| Formula | Space group | System | Method | Remark | Result | observed |
|---|---|---|---|---|---|---|
| Na2LiNi3O6 | P-1, No. 2 | -1.5% isotropic strain within the (010) plane | DFT (PBEsol) | - | DOS within ~0.4 eV of EF 0.365 states/eV per atom; spin polarisation in the vicinity of the Fermi level 77.37 %; maximum spin magnetic moment on a single atom 0.751 μB; energy difference ΔE with respect to the unstrained lattice 2.937 meV atom⁻¹; average of the two in-plane principal stresses (tension taken as positive) -3.312 GPa | - |
| Mn2GaAlSn2 | P4mm, No. 99 | FM spin arrangement | DFT (PBE) | - | DOS within ~0.4 eV of EF 0.558 states/eV per atom; spin polarisation in the vicinity of the Fermi level -0.66 %; maximum spin magnetic moment on a single atom 2.407 μB | - |
| TaNbW2S8 | Cmmm | +4.5% shear strain between [001] and [100] | GFN1-xTB (tight binding) | - | DOS within ~0.4 eV of EF 0.645 states/eV per atom; energy difference ΔE with respect to the unstrained lattice 8.437 meV atom⁻¹; τ 3.168 GPa | - |
| HfMoGe2 | Pmmn | on the lattice of HfTiGe2 | revPBE | - | DOS within ~0.4 eV of EF 0.659 states/eV per atom | - |
| TaSi5C6 | P3m1, No. 156 | +3% isotropic strain within the (0001) plane | DFT (PBE) | - | DOS within ~0.4 eV of EF 0.167 states/eV per atom; average of the two in-plane principal stresses (tension taken as positive) 13.79 GPa | - |
| CrMo5N6 | P-3m1 | - | DFT (PBE) | - | DOS within ~0.4 eV of EF 0.564 states/eV per atom | - |
| güggenite (MgCu2O3) | - | +3% biaxial strain in (001), no Poisson relaxation | DFT (PBE) | - | DOS within ~0.4 eV of EF 0.372 states/eV per atom | - |
| Co3Ni3P2As4 | Cm | +1.6% biaxial strain in the (010) plane | DFT (PBE) | - | DOS within ~0.4 eV of EF 0.483 states/eV per atom | - |
| SrHfRu2Ge2 | Pmn21, No. 31 | uniaxially strained by +2% along [010] | LAK | - | DOS within ~0.4 eV of EF 0.545 states/eV per atom | - |
| CuGaCr4S8 | F-43m, No. 216 | - | DFT (PBE) | doubtful | DOS within ~0.4 eV of EF 0.111 states/eV per atom; spin polarisation in the vicinity of the Fermi level 41.09 % | - |
| HfZr2Nb2O10 | R-3m | +2% biaxial strain in the (0001) plane, other dimensions held | DFT (PBE) | doubtful | DOS within ~0.4 eV of EF 0.527 states/eV per atom | - |
| Mo2V2S7Te | P3m1, No. 156 | -1% isotropic strain within the (0001) plane | PBE+D3(BJ) | - | DOS within ~0.4 eV of EF 0.367 states/eV per atom; spin polarisation in the vicinity of the Fermi level -20.44 %; maximum spin magnetic moment on a single atom 0.745 μB; energy difference ΔE with respect to the unstrained lattice 2.794 meV atom⁻¹; average of the two in-plane principal stresses (tension taken as positive) -2.354 GPa | - |
| WAsO5 | Pnma, No. 62 | constrained to the WPO5 lattice | DFT (PBE) | doubtful | DOS within ~0.4 eV of EF 0.328 states/eV per atom | - |
| YCo3AlSi | P6/mmm, No. 191 | - | DFT (PBE) | - | DOS within ~0.4 eV of EF 0.779 states/eV per atom; energy difference ΔE with respect to the P63/mmc ordered configuration -18.50 meV atom⁻¹ | - |
| LuFe4Al8 | I4/mmm, No. 139 | at 4 GPa | TPSS | - | DOS within ~0.4 eV of EF 0.511 states/eV per atom; spin polarisation in the vicinity of the Fermi level -24.61 %; maximum spin magnetic moment on a single atom 1.355 μB | LuFe4Al8 (I4/mmm) at ambient pressure: ordered moment = 1.3 μB (for Fe) |
| W2TiRuO8 | P2/m, No. 10 | - | DFT (LDA) | - | DOS within ~0.4 eV of EF 0.458 states/eV per atom | - |
| Fe3GaC | Pm-3m | no spin | AM05 | - | DOS within ~0.4 eV of EF 1.339 states/eV per atom | - |
| WZr3S2Se6 | P3m1 | on the lattice of WMo3S2Se6 | rVV10 | - | DOS within ~0.4 eV of EF 0.545 states/eV per atom | - |
| MoReS2Te2 | Pm | at 2 GPa | PBE+D3(BJ) | doubtful: the average over energy may be far from the value at the Fermi level itself, and can even change the other way | DOS within ~0.4 eV of EF 0.226 states/eV per atom | - |
| Ta3Mo2CrN6 | P3m1, No. 156 | +1% isotropic strain within the (0001) plane | LDA (VWN) | - | DOS within ~0.4 eV of EF 0.450 states/eV per atom | - |
| Ti4Co7Ge6 | Im-3m, No. 229 | - | DFT (LDA) | - | DOS within ~0.4 eV of EF 0.687 states/eV per atom | - |
| Nb2WMoS8 | Pmm2 | - | PBE+D3(BJ) | - | DOS within ~0.4 eV of EF 0.438 states/eV per atom; Hill shear modulus 35.00 GPa; Young's modulus (Voigt–Reuss–Hill average) 87.38 GPa; Voigt-Reuss-Hill Poisson ratio ν_VRH 0.248 | - |
| Nb2CrN3 | P-6m2, No. 187 | - | revTPSS | - | DOS within ~0.4 eV of EF 0.458 states/eV per atom | - |
| geversite (PtSb2) | - | - | DFT (r2SCAN) | doubtful | DOS within ~0.4 eV of EF 0.127 states/eV per atom | - |
| Ba3IrMn2O9 | R3m | -1.5% biaxial strain in the (0001) plane | RPBE | doubtful | DOS within ~0.4 eV of EF 0.308 states/eV per atom; spin polarisation in the vicinity of the Fermi level -37.63 % | - |
| NiAgAl3 | P3m1, No. 156 | +1.2% isotropic strain within the (0001) plane | DFT (PBE) | - | DOS within ~0.4 eV of EF 0.236 states/eV per atom; energy difference ΔE with respect to the unstrained lattice 3.248 meV atom⁻¹; average of the two in-plane principal stresses (tension taken as positive) 2.787 GPa | - |
| Al3B5As8 | P3m1, No. 156 | - | PBE+D3 | - | DOS within ~0.4 eV of EF 0.325 states/eV per atom | - |
| Zr3Si3N8 | R-3m, No. 166 | - | DFT (PBE) | - | DOS within ~0.4 eV of EF 0.087 states/eV per atom | - |
| Sb8Se3Te | P3m1, No. 156 | - | DFT (PBE) | doubtful | DOS within ~0.4 eV of EF 0.463 states/eV per atom | - |
| ZnMnSSe | R3m | - | PBE+rVV10L | - | DOS within ~0.4 eV of EF 0.223 states/eV per atom; maximum spin magnetic moment on a single atom 4.128 μB | - |
| W2Re2Se7Te | Pm, No. 6 | ε = +3% along [100], all other strain components zero | PBE+D3(BJ) | - | DOS within ~0.4 eV of EF 0.170 states/eV per atom; energy difference ΔE with respect to the unstrained lattice 8.914 meV atom⁻¹; uniaxial stress σ (positive in tension) 4.699 GPa | - |
| Na8IrPtO8 | P4/m, No. 83 | - | vdW-DF2 | doubtful: a missing or small moment may come from starting with too little spin, or none | DOS within ~0.4 eV of EF 0.745 states/eV per atom | - |